Calculated properties

the Er-Os compound Er2Os (space group Pnma) was studied in r2SCAN, where its V/N equals 23 Å3/atom.
Ba3Y4O9 (space group R32) was studied in r2SCAN, where its density ρ equals 5.55 g/cm^3, its energy relative to competing phases equals 24 meV/atom and its cohesion energy equals 6.47 eV atom⁻¹.
the potassium silver niobium sulfide K2AgNbS4 (space group Fddd) was studied in r2SCAN, where its V/N equals 28 Å3/atom. Experiment gives K2AgNbS4 (Fddd) a volume of 27.62 Å³/atom (diffraction).
Within r2SCAN, hcp yttrium (spin polarization neglected) is found to have a V/N of 33 Å3/atom. As measured, Y (P63/mmc) has a volume of 33.79 Å³/atom (diffraction).
HgPb3 (space group P4/mmm) was studied in r2SCAN, where its elastic shear modulus equals 6 GPa and its Young's modulus of elasticity equals 18 GPa.
The (010) facet of barium samarium indium selenide Ba2SmInSe5 (space group Cmc2_1) was studied in r2SCAN+rVV10 (remark: 4f levels left out), where its semilocal EA equals 4.54 eV and its semilocal IP equals 6.06 eV.
the Y-Ag-Al compound Y3Ag2Al3 (space group Cmcm) was studied in r2SCAN, where its net magnetic moment μ equals 0.0 μ_B/atom.
Within r2SCAN, the nickel gallium germanide Ni2Ga2Ge (space group P-3m1) is found to have a net magnetic moment μ of 0.0 μ_B/atom.
Within the study of doping limits (r2SCAN, against HSE06's band edges), the cadmium zinc sulfide CdZn4S5 (space group I-4) is found to have a lowest Fermi level attainable by p-type doping, referenced to the VBM of -0.24 eV and an E_CBM − E_pin for n-type doping of 0.00 eV.
The (0001) facet of zirconium oxide Zr6O (space group P-31m) was studied in r2SCAN, where its work function Φ equals 4.0 eV.
Within r2SCAN, the (10-17) surface of InGaO2 (space group R32) is found to have a specific surface energy of 0.6 J/m^2.
Within r2SCAN+U, the nickel manganese vanadium oxide NiMnV4O12 (space group C2) is found to have a highest magnetic moment on any atom of 4.08 μ_B, a magnetisation μ_0M of 0.33 T and an energy change from FM to the most stable non-FM ordering of 1 meV per magnetic atom.
Within r2SCAN, the lanthanum aluminum oxide LaAl12O19 (space group P6_3mc) is found to have a V/N of 9 Å3/atom.
Within r2SCAN, the erbium titanium nitride ErTi4N6 (space group Cmcm) is found to have a bulk modulus K of 242 GPa.
Within r2SCAN, the Hf-Os-Al compound Hf2Os3Al (space group R-3m) is found to have a density ρ of 16.04 g/cm^3, an energy relative to competing phases of 185 meV/atom, a cohesion energy of 7.27 eV atom⁻¹ and a density of states at the Fermi level of 0.78 per eV per atom.
the niobium silicide Nb3Si2 (space group P4/mbm) was studied in r2SCAN, quasi-harmonic to first order, where its r2SCAN-calculated average linear thermal expansivity at room temperature equals 6.5 ppm/°C, its r2SCAN average linear TEC in the range 300–1000 K equals 7.1 ppm/°C, its mode-averaged Grüneisen parameter at room temperature calculated with the r²SCAN functional equals 1.67 and its isochoric temperature derivative of pressure at room temperature from r2SCAN equals 3.86 MPa/K.